compound & space group & system & theory & remark & result & lab value \\
\hline
Al$_{2}$S$_{4}$Te & I4/m & temperature: 300 & Boltzmann equation in r2SCAN+rVV10 & - & isotropically averaged lattice contribution to the thermal conductivity at 300 K (vdW-corrected r2SCAN) 7.5 W/m·K; lowest directional κ$_{L}$ at 300 K (r2SCAN, phonon BTE) 6.44 W/m·K; ratio of largest to smallest principal lattice thermal conductivity at 300 K from the phonon Boltzmann equation at the r²SCAN level 1.49; mean relative phonon linewidth at 300 K (BTE, r2SCAN) 1.51 %; relative coherence contribution to the lattice thermal conductivity at 300 K (BTE, r2SCAN) 1.69 % & - \\
CoS$_{4}$Zn$_{3}$ & P$\bar{4}$3m & temperature: 300 & Boltzmann equation in r2SCAN+rVV10 & without scattering by spins & isotropically averaged lattice contribution to the thermal conductivity at 300 K (vdW-corrected r2SCAN) 40.8 W/m·K; lowest directional κ$_{L}$ at 300 K (r2SCAN, phonon BTE) 40.75 W/m·K; ratio of largest to smallest principal lattice thermal conductivity at 300 K from the phonon Boltzmann equation at the r²SCAN level 1.00 & - \\
AlAs$_{2}$GaGe$_{4}$ & R3m & temperature: 300 & Boltzmann equation in r2SCAN+rVV10 & - & isotropically averaged lattice contribution to the thermal conductivity at 300 K (vdW-corrected r2SCAN) 36.3 W/m·K; lowest directional κ$_{L}$ at 300 K (r2SCAN, phonon BTE) 27.40 W/m·K; ratio of largest to smallest principal lattice thermal conductivity at 300 K from the phonon Boltzmann equation at the r²SCAN level 1.49; mean relative phonon linewidth at 300 K (BTE, r2SCAN) 0.42 %; relative coherence contribution to the lattice thermal conductivity at 300 K (BTE, r2SCAN) 0.47 % & - \\
AsB$_{2}$P & P$\bar{4}$m2 & temperature: 300 & Boltzmann equation in r2SCAN+rVV10 & - & isotropically averaged lattice contribution to the thermal conductivity at 300 K (vdW-corrected r2SCAN) 417.9 W/m·K; lowest directional κ$_{L}$ at 300 K (r2SCAN, phonon BTE) 352.99 W/m·K; ratio of largest to smallest principal lattice thermal conductivity at 300 K from the phonon Boltzmann equation at the r²SCAN level 1.28; mean relative phonon linewidth at 300 K (BTE, r2SCAN) 0.10 %; relative coherence contribution to the lattice thermal conductivity at 300 K (BTE, r2SCAN) 0.03 % & - \\
PdRb$_{2}$SnTe$_{4}$ & I4/mcm & temperature: 300 & Boltzmann equation in r2SCAN+rVV10 & - & isotropically averaged lattice contribution to the thermal conductivity at 300 K (vdW-corrected r2SCAN) 0.86 W/m·K; lowest directional κ$_{L}$ at 300 K (r2SCAN, phonon BTE) 0.58 W/m·K; ratio of largest to smallest principal lattice thermal conductivity at 300 K from the phonon Boltzmann equation at the r²SCAN level 2.48; mean relative phonon linewidth at 300 K (BTE, r2SCAN) 2.98 %; relative coherence contribution to the lattice thermal conductivity at 300 K (BTE, r2SCAN) 12.72 % & - \\
NaVW2S6 & P63/mcm & temperature: 300 & Boltzmann equation in r2SCAN+rVV10 & - & isotropically averaged lattice contribution to the thermal conductivity at 300 K (vdW-corrected r2SCAN) 10.1 W/m·K; lowest directional κ$_{L}$ at 300 K (r2SCAN, phonon BTE) 0.80 W/m·K; ratio of largest to smallest principal lattice thermal conductivity at 300 K from the phonon Boltzmann equation at the r²SCAN level 18.59; mean relative phonon linewidth at 300 K (BTE, r2SCAN) 0.72 %; relative coherence contribution to the lattice thermal conductivity at 300 K (BTE, r2SCAN) 0.77 % & - \\
chalcopyrite As$_{2}$SiZn & - & temperature: 300 & Boltzmann equation in r2SCAN+rVV10 & - & isotropically averaged lattice contribution to the thermal conductivity at 300 K (vdW-corrected r2SCAN) 22.8 W/m·K; lowest directional κ$_{L}$ at 300 K (r2SCAN, phonon BTE) 21.22 W/m·K; ratio of largest to smallest principal lattice thermal conductivity at 300 K from the phonon Boltzmann equation at the r²SCAN level 1.11; mean relative phonon linewidth at 300 K (BTE, r2SCAN) 0.44 %; relative coherence contribution to the lattice thermal conductivity at 300 K (BTE, r2SCAN) 0.71 % & thermal conductivity 14 W/(m K) (300 K) \\
Cs2RbBiTe3 & P213 & temperature: 300 & Boltzmann equation in r2SCAN+rVV10 & - & isotropically averaged lattice contribution to the thermal conductivity at 300 K (vdW-corrected r2SCAN) 0.15 W/m·K; lowest directional κ$_{L}$ at 300 K (r2SCAN, phonon BTE) 0.15 W/m·K; ratio of largest to smallest principal lattice thermal conductivity at 300 K from the phonon Boltzmann equation at the r²SCAN level 1.00; mean relative phonon linewidth at 300 K (BTE, r2SCAN) 7.05 %; relative coherence contribution to the lattice thermal conductivity at 300 K (BTE, r2SCAN) 60.96 % & - \\
CdP$_{2}$ & Pna2$_{1}$ & temperature: 300 & Boltzmann equation in r2SCAN+rVV10 & - & isotropically averaged lattice contribution to the thermal conductivity at 300 K (vdW-corrected r2SCAN) 9 W/m·K; lowest directional κ$_{L}$ at 300 K (r2SCAN, phonon BTE) 8.48 W/m·K; ratio of largest to smallest principal lattice thermal conductivity at 300 K from the phonon Boltzmann equation at the r²SCAN level 1.14; mean relative phonon linewidth at 300 K (BTE, r2SCAN) 1.00 %; relative coherence contribution to the lattice thermal conductivity at 300 K (BTE, r2SCAN) 1.00 % & CdP2 (P43212): thermal conductivity 15 W/(m K) (single crystal, 300 K) \\
HgZnSe2 & I-42d & temperature: 300 & Boltzmann equation in r2SCAN+rVV10 & - & isotropically averaged lattice contribution to the thermal conductivity at 300 K (vdW-corrected r2SCAN) 0.87 W/m·K; lowest directional κ$_{L}$ at 300 K (r2SCAN, phonon BTE) 0.84 W/m·K; ratio of largest to smallest principal lattice thermal conductivity at 300 K from the phonon Boltzmann equation at the r²SCAN level 1.11; mean relative phonon linewidth at 300 K (BTE, r2SCAN) 4.81 %; relative coherence contribution to the lattice thermal conductivity at 300 K (BTE, r2SCAN) 12.80 % & - \\
BSe$_{3}$W & R3m & temperature: 300 & Boltzmann equation in r2SCAN+rVV10 & - & isotropically averaged lattice contribution to the thermal conductivity at 300 K (vdW-corrected r2SCAN) 52.4 W/m·K; mean relative phonon linewidth at 300 K (BTE, r2SCAN) 0.19 %; relative coherence contribution to the lattice thermal conductivity at 300 K (BTE, r2SCAN) 0.21 % & - \\
GaHg$_{2}$ITe$_{3}$ & P2$_{1}$ & temperature: 300 & Boltzmann equation in r2SCAN+rVV10 & - & isotropically averaged lattice contribution to the thermal conductivity at 300 K (vdW-corrected r2SCAN) 0.54 W/m·K; lowest directional κ$_{L}$ at 300 K (r2SCAN, phonon BTE) 0.47 W/m·K; ratio of largest to smallest principal lattice thermal conductivity at 300 K from the phonon Boltzmann equation at the r²SCAN level 1.42; mean relative phonon linewidth at 300 K (BTE, r2SCAN) 3.75 %; relative coherence contribution to the lattice thermal conductivity at 300 K (BTE, r2SCAN) 10.92 % & - \\
Ga$_{2}$GeP$_{4}$Zn & I$\bar{4}$2m & temperature: 300 & Boltzmann equation in r2SCAN+rVV10 & - & isotropically averaged lattice contribution to the thermal conductivity at 300 K (vdW-corrected r2SCAN) 59.4 W/m·K; lowest directional κ$_{L}$ at 300 K (r2SCAN, phonon BTE) 59.31 W/m·K; ratio of largest to smallest principal lattice thermal conductivity at 300 K from the phonon Boltzmann equation at the r²SCAN level 1.01; mean relative phonon linewidth at 300 K (BTE, r2SCAN) 0.57 %; relative coherence contribution to the lattice thermal conductivity at 300 K (BTE, r2SCAN) 0.31 % & - \\
Be$_{2}$SiTe$_{4}$ & I$\bar{4}$ & temperature: 300 & Boltzmann equation in r2SCAN+rVV10 & - & isotropically averaged lattice contribution to the thermal conductivity at 300 K (vdW-corrected r2SCAN) 11.5 W/m·K; lowest directional κ$_{L}$ at 300 K (r2SCAN, phonon BTE) 10.08 W/m·K; ratio of largest to smallest principal lattice thermal conductivity at 300 K from the phonon Boltzmann equation at the r²SCAN level 1.21; mean relative phonon linewidth at 300 K (BTE, r2SCAN) 0.56 %; relative coherence contribution to the lattice thermal conductivity at 300 K (BTE, r2SCAN) 0.38 % & - \\
Be9Sb2SiTe8 & P-4m2 & temperature: 300 & Boltzmann equation in r2SCAN+rVV10 & - & isotropically averaged lattice contribution to the thermal conductivity at 300 K (vdW-corrected r2SCAN) 54.1 W/m·K; lowest directional κ$_{L}$ at 300 K (r2SCAN, phonon BTE) 35.76 W/m·K; ratio of largest to smallest principal lattice thermal conductivity at 300 K from the phonon Boltzmann equation at the r²SCAN level 1.77; mean relative phonon linewidth at 300 K (BTE, r2SCAN) 0.21 % & - \\
sulvanite (Cu$_{3}$S$_{4}$V) & - & temperature: 300 & Boltzmann equation in r2SCAN+rVV10 & - & isotropically averaged lattice contribution to the thermal conductivity at 300 K (vdW-corrected r2SCAN) 10.7 W/m·K; lowest directional κ$_{L}$ at 300 K (r2SCAN, phonon BTE) 10.75 W/m·K; ratio of largest to smallest principal lattice thermal conductivity at 300 K from the phonon Boltzmann equation at the r²SCAN level 1.00; mean relative phonon linewidth at 300 K (BTE, r2SCAN) 1.43 %; relative coherence contribution to the lattice thermal conductivity at 300 K (BTE, r2SCAN) 1.15 % & - \\